Calculated properties

Q: What does mBJ give for Zn₂HfGeO₆ in R3?
A: The harmonic average of the effective mass of holes over crystal directions is 3.550 m_e.

Q: What does rVV10 give for Pt₂GeSi in Pmc2₁ (+1.6% uniaxial strain along [100], other dimensions held)?
A: The average DOS within approximately ±0.2 eV of the Fermi level is 0.242 states/eV per atom.

Q: What does MACE-MPA-0 (machine-learned potential) give for Si₇C₄Ge₃ in Imm2 (-2.4% biaxial strain in the (001) plane)?
A: The volume is 13.8 A^3/atom.

Task: estimate the PBE+D3 result for 2H-AuAlO₂ in P6₃/mmc (+1% biaxial strain in the (0001) plane).
Answer: calculated band gap 0.72 eV

Task: estimate the HSE06@PBE result for BaMg₂Bi₂ in P3̄m1.
Answer: calculated band gap 1.19 eV

Q: What does MACE-MPA-0 (machine-learned potential) give for Hf₂MoSi₆ in I4/mmm?
A: The elastic tensor component C44 is 100.7 GPa, the Hill-averaged Poisson ratio is 0.256, the polycrystalline P-wave velocity is 5.949 km s⁻¹, the transverse wave speed c_T in a polycrystalline solid is 3.408 km s⁻¹ and the θ_D from elastic constants is 458.0 K.

Task: estimate the PBE result for ZrHfN2 in P-6m2.
Answer: lowest ω_opt(Γ) (< 0 if imaginary) 149.7 cm⁻¹

Q: What does PBE give for LaMg2B in P6222?
A: The average DOS within approximately ±0.4 eV of the Fermi level is 0.746 states/eV per atom.

Q: What does PBE give for fct FePt?
A: The average DOS within approximately ±0.2 eV of the Fermi level is 0.631 states/eV per atom, the average v_F is 5.283 10⁵ m/s, the spin polarisation of the electronic states near the Fermi level is -37.48 % and the maximum site-projected spin moment is 2.939 μ_B.
In the lab, FePt (P4/mmm) shows an ordered moment of 2.8 μB (for Fe, by neutron diffraction, on a bulk sample).

Task: estimate the PBE result for Au₂P₃ in C2/m (at 4.5 GPa).
Answer: volume 18.6 A^3/atom
In the lab, Au2P3 (C2/m) at ambient pressure shows a volume of 18.77 Å³/atom (diffraction).

Task: estimate the r2SCAN+D3(BJ)-ATM result for InAl₃O₆ in R3̄.
Answer: ΔH_f -2.89 eV per atom

Q: What does PBEsol give for Ge₅Si₃ in R3m (+1.5% uniaxial strain along [0001])?
A: The unit cell dimension a is 3.930 Å, the cell parameter along the c axis is 39.14 Å, the mass density is 4.256 g/cm3, the mean NN distance is 2.411 Å, the d_min(Si–first shell) is 2.409 Å and the longest center-to-vertex distance in the Si coordination polyhedron is 2.423 Å.